Calculated properties

Compound	Space group	Case	Theory	Cell volume per atom [A^3/atom]	experimental value
defect chalcopyrite CdIn2Te4	-	-	LDA	33.0	volume 34.10 Å³/atom (diffraction)
BeAlNi2	Fm-3m, cubic	-	PET-OMAD-S (machine-learned potential)	10.3	-
TiAg3	P4/mmm, tetragonal	-	PBE	17.5	-
Li2MoO4	Fd-3m, cubic	-	RPBE	11.6	Li2MoO4 (R-3): volume 13.49 Å³/atom (150 K, diffraction)
B1 KF	-	-	PBEsol	18.7	volume 19.11 Å³/atom (diffraction)
rock-salt RbCl	Fm-3m, cubic	-	revPBE+D3(BJ)	37.4	volume 35.63 Å³/atom (diffraction)
zinc-blende AlAs	F-43m	-	PBEsol	22.9	volume 22.67 Å³/atom (diffraction)
Heusler LuPd2Sn	-	-	r2SCAN	18.6	volume 18.34 Å³/atom (diffraction)
CsCl-type TiRu	-	+1% (110) biaxial strain	PET-OMat-S (machine-learned potential)	14.8	unstrained TiRu (Pm-3m): volume 14.42 Å³/atom (diffraction)
Sc3AgN	Pm-3m, cubic	-	LDA	16.2	-
Mg2Pb	Fm-3m	-	SCAN	26.8	volume 26.38 Å³/atom (293 K, diffraction)
γ-MoC	P-6m2	at 5 GPa	PET-OMAD-S (machine-learned potential)	10.0	-
rock-salt TiN	-	under 6 GPa	PET-MAD-S 1.6 (machine-learned potential)	9.3	TiN (Fm-3m) at ambient pressure: volume 9.49 Å³/atom (diffraction)
CaCAs2	R-3m, rhombohedral	-	r2SCAN	30.1	-
RuB2	Fddd, orthorhombic	-	PET-OMAD-S (machine-learned potential)	8.8	RuB2 (Pmmn): volume 8.97 Å³/atom (diffraction)
Pt2Al3	P-3m1, trigonal	under 20 GPa	MEAM (force field)	14.8	-
Mo2ZrCN2	P3m1	-	PBEsol	10.6	-
A7 Sb	-	-	PBE+D3(BJ)	30.5	volume 29.99 Å³/atom (78 K, diffraction)
K3OI	Pm-3m	-	r2SCAN	29.7	volume 29.49 Å³/atom (diffraction)
fluorite-type BaCl2	-	-	rSCAN	32.7	volume 32.95 Å³/atom (diffraction)
zinc-blende InP	-	under uniaxial strain of +2.4% in the [111] direction	Vashishta (force field)	25.5	unstrained InP (F-43m): volume 25.27 Å³/atom (diffraction)
zinc-blende CdS	-	-	PBEsol	24.8	volume 24.81 Å³/atom (diffraction)
B2 ZrRu	-	-	PET-OMat-S (machine-learned potential)	17.5	volume 17.21 Å³/atom (diffraction)
delafossite CuScO2	R-3m	-	PBEsol	12.6	volume 12.75 Å³/atom (diffraction)
IrAl3	P6_3/mmc, hexagonal	-	PET-OMat-S (machine-learned potential)	15.6	-
Cs2PbCl6	Fm-3m, cubic	+2.4% (001) biaxial strain	PET-MAD-S 1.6+D3(BJ) (machine-learned potential)	32.0	unstrained Cs2PbCl6 (Fm-3m): volume 31.38 Å³/atom (diffraction)
TiIn2	P4/mmm, tetragonal	-	PBEsol	23.8	-
B2 RuAl	Pm-3m, cubic	-3% (001) biaxial strain	PBE	13.1	unstrained RuAl (Pm-3m): volume 13.39 Å³/atom (diffraction)
monoclinic InTaO4	-	-	PET-OMAD-S (machine-learned potential)	12.1	volume 11.98 Å³/atom (diffraction)
zinc-blende ZnS	F-43m	-0.8% biaxial strain in the (001) plane	rev-vdW-DF2	19.7	unstrained ZnS (F-43m): volume 19.84 Å³/atom (diffraction)
SrMgGe	P-6m2	-	PBE	28.8	-
stishovite (SiO2)	P4_2/mnm, tetragonal	under 16 GPa	PBEsol	7.5	SiO2 (P42/mnm) at ambient pressure: volume 7.75 Å³/atom (diffraction)